| compound | space group | case | theory | remark | result | measured |
|---|---|---|---|---|---|---|
| Ca3SiSe | Imma | - | MACE-MPA-0+D3(BJ) (machine-learned potential) | - | volume per atom 29.3 A^3/atom | - |
| ScAlTe3 | P3m1 | - | LDA | - | calculated direct band gap 0.619 eV | - |
| Ca2OCl2 | No. 65 | - | mBJ | - | me* 1.15 m_e | - |
| yttrium orthoscandate (YScO3) | No. 194 | - | PBEsol | - | calculated electronic band gap 3.19 eV | YScO3 (amorphous): band gap 6.0 eV (film) |
| W2MoO9 | Cmmm | +1.2% biaxial strain in the (001) plane | PBEsol | doubtful: the gap is so narrow that the bands may be inverted | me* 0.23 m_e | - |
| GaZn4Ni5 | No. 83 | -1.2% strain applied along the [001] axis | PBE | - | volume per atom 12.2 A^3/atom | - |
| ordered ZnSe0.25Te0.75 | No. 115 | - | r2SCAN | - | mass density 5.557 g/cm^3; mean nearest-neighbour distance 2.584 Å; a 4.249 Å; length of lattice vector c 11.97 Å; avg. NN distance at the Zn site (4 neighbors) 2.600 Å | - |
| YInN2 | R-3m | at 1.5 GPa | PET-MAD-S 1.6+D3(BJ) (machine-learned potential) | - | volume per atom 13.3 A^3/atom | - |
| TaNb2C3 | Immm | -3.6% biaxial strain in the (100) plane | MACE-MPA-0 (machine-learned potential) | - | E(ε) − E(0) 64.46 meV/atom; average in-plane normal stress (+ tensile, − compressive) -26.32 GPa | - |
| Mn2KRb2O4 | No. 63 | - | PBE+U | - | maximum local spin moment 3.670 Bohr magnetons | - |
| Ti2PbSrO6 | No. 107 | - | HSE06 | - | calculated electronic band gap 3.21 eV | Pb0.5Sr0.5TiO3 (alloy): optical gap 3.55 eV (film) |
| BiSrO2I | No. 63 | biaxially strained by -1% in the (010) plane | SevenNet-0 (machine-learned potential) | - | volume per atom 23.8 A^3/atom | unstrained BiSrO2I (Cmcm): volume 22.80 Å³/atom (diffraction) |